First-principles data

As measured, unstrained FeO (Fm-3m) has a volume of 10.12 Å³/atom (298 K, diffraction). According to GGA-PBEsol, wüstite (FeO) ((111)-plane biaxial strain: +2.4%) has a volume of 10 Å³/atom.

Measurements on GdNaO2 (I41/amd) find a volume of 14.28 Å³/atom (diffraction). At the r²SCAN level, tetragonal GdNaO₂ (I4₁/amd) shows a volume of 14 Å³/atom.

In the lab, NiSi (Pnma) shows a volume of 12.15 Å³/atom (diffraction). According to GGA-PBE, CsCl-type NiSi has a volume of 11 Å³/atom.

At the PET-MAD-S 1.6 (machine-learned potential) level, monoclinic Al₂InYN₄ (P2/m) shows a volume of 11 Å³/atom.

According to GFN1-xTB (tight binding), Ge3Si (C2/m) (-0.8% biaxial strain in the (100) plane) has a volume of 23 Å³/atom.

According to DFT-LDA, Sn5SSe2Te2 (Imm2) has a volume of 27 Å³/atom.

When MnSiO3 (P-1) is measured, the volume is 11.60 Å³/atom (diffraction). According to SevenNet-0 (machine-learned potential), rhombohedral MnSiO₃ (R3̄) has a volume of 10 Å³/atom.

At the rev-vdW-DF2 level, trigonal WNbSe₂Te₂ (P3m1) (+2.4% uniaxial deformation along [11̄00]) shows a volume of 24 Å³/atom.

According to PBE+U, orthorhombic VCoAg₂F₇ (Imma) has a volume of 14 Å³/atom.

According to GGA-PBEsol, monoclinic Ti₂NiS₂Se₂ (Cm) (-2% uniaxial deformation along [100]) has a volume of 16 Å³/atom.

According to PET-OMat-S (machine-learned potential), trigonal MoNbHf₂N₄ (P3m1) ((0001)-plane biaxial strain: +1.6%) has a volume of 12 Å³/atom.

As measured, Na3PS4 (P-421c) at ambient pressure has a volume of 21.44 Å³/atom (300 K, diffraction). At the PET-OMat-S (machine-learned potential) level, Na3PS4 (P-421c) (at 3 GPa) shows a volume of 20 Å³/atom.

According to GGA-PBEsol, trigonal Al₅GaP₃As₃ (P3m1) has a volume of 22 Å³/atom.

According to GGA-PBEsol, monoclinic Hg₂CdTe₃ (C2) (+1.5% uniaxial deformation along [100]) has a volume of 30 Å³/atom.

According to SevenNet-0 (machine-learned potential), rhombohedral Ni₂Co₂RuSi₁₀ (R3̄m) ((0001)-plane biaxial strain: +2%) has a volume of 14 Å³/atom.

According to GGA-PBEsol, chalcopyrite MgSiAs₂ (I4̄2d) has a volume of 23 Å³/atom.

Experimentally, BN (F-43m) has a volume of 5.91 Å³/atom (diffraction). At the r2SCAN+rVV10 level, BN (F-43m) shows a volume of 6 Å³/atom.

At the GGA-PBEsol level, Cs2SnBr3I3 (R3m) (-1% biaxial strain in the (11-20) plane) shows a volume of 39 Å³/atom.

According to GGA-PBEsol, tetragonal NiPdGe (P4/nmm) ((001)-plane biaxial strain: -1.5%) has a volume of 13 Å³/atom.

According to GGA-PBE, orthorhombic Ni₃IrSi₄ (Pmc2₁) has a volume of 13 Å³/atom.

According to PET-OMat-S (machine-learned potential), tetragonal VTiO₄ (P4̄2₁m) (+1% uniaxial deformation along [110]) has a volume of 11 Å³/atom.

According to DFT-LDA, monoclinic V₂NbTaO₁₀ (Pm) has a volume of 13 Å³/atom.

According to GGA-PBE, rhombohedral MoTaC₂ (R3̄m) (external pressure of 9 GPa) has a volume of 11 Å³/atom.

At the PET-OMat-S (machine-learned potential) level, WMoSi4 (P2) (+3% biaxial strain in the (001) plane) shows a volume of 14 Å³/atom.

According to optB88-vdW, orthorhombic CuBS₂ (Amm2) has a volume of 16 Å³/atom.

At the GGA-PBEsol level, Ta2Nb3N5 (R-3m) (at 5 GPa) shows a volume of 10 Å³/atom.

Experiment gives NdRbTe2 (R-3m) a volume of 38.70 Å³/atom (diffraction). According to GGA-PBEsol, rhombohedral NdRbTe₂ (R3̄m) has a volume of 38 Å³/atom.

According to GGA-PBE, tetragonal ZrHfSr₂O₆ (P4/mmm) has a volume of 14 Å³/atom.

According to WC, zinc-blende SnC (F-43m) has a volume of 16 Å³/atom.

At the PBE+D3(BJ) level, orthorhombic Mo₃WS₈ (Imm2) shows a volume of 17 Å³/atom.

At the MACE-MPA-0 (machine-learned potential) level, monoclinic SnAlCu₃Ag₃ (Pm) ((001)-plane biaxial strain: +3.6%) shows a volume of 16 Å³/atom.

Experiment gives unstrained V2ZnO6 (C2) a volume of 11.07 Å³/atom (diffraction). According to PET-OMAD-S (machine-learned potential), brannerite-type V₂ZnO₆ (C2/m) (-3.6% uniaxial deformation along [010]) has a volume of 11 Å³/atom.